First-principles data

Cd1 Mg1 O3 Zn1 in P3m1 by PBEsol -> bulk modulus 119 GPa
α-Rh2As by optB86b-vdW -> bulk modulus 204 GPa
C5 Si4 Ta1 in R3m by PET-OMat-S (machine-learned potential) -> bulk modulus 201 GPa
Co1 Cu1 Y1 in Imma by MACE-MPA-0 (machine-learned potential) -> bulk modulus 101 GPa
tin(II) telluride in R3m by LDA -> bulk modulus 50 GPa; vs lab value: SnTe (Fm-3m): bulk modulus 37.8 GPa (isotropic average of measured elastic constants)
Nb3 Ru4 Ti1 in P4/mmm by SevenNet-0 (machine-learned potential) -> bulk modulus 231 GPa
Ge1 Pb1 Sn2 in Pmm2 by PET-MAD-S 1.6 (machine-learned potential) -> bulk modulus 42 GPa
cesium strontium iodide in Pm-3m by PET-OMat-S (machine-learned potential) -> bulk modulus 13 GPa
Au3 Pt1 Th2 in P-6m2 by MACE-MPA-0 (machine-learned potential) -> bulk modulus 111 GPa
diamond-cubic Ge in Fd-3m by rev-vdW-DF2 -> bulk modulus 61 GPa; vs lab value: bulk modulus 77.2 GPa (isothermal)
InGaBP3 in Cm by MACE-MPA-0 (machine-learned potential) -> bulk modulus 76 GPa
ordered In0.5Al0.5P in P3m1, using the InAlAs2 cell parameters by r2SCAN -> bulk modulus 48 GPa
marcasite-type iron diselenide in Pnnm by PBE -> bulk modulus 116 GPa; vs lab value: bulk modulus 121.6 GPa (marcasite-type orthorhombic, single crystal, 300 K, single-crystal X-ray microdiffraction in diamond anvil cell)
Cu1 Ti1 in Pm-3m, using the ScCu cell parameters by r2SCAN -> bulk modulus 59 GPa
6H-silicon carbide, initialized in the P63mc phase by GFN1-xTB (tight binding) -> bulk modulus 204 GPa; vs lab value: bulk modulus 218.4 GPa (6H, pressure derivative fixed at 4.19, XRD)
Ga1 N3 Sc2 in P-3m1, using the Sc2InN3 cell parameters by SevenNet-l3i5 (machine-learned potential) -> bulk modulus 140 GPa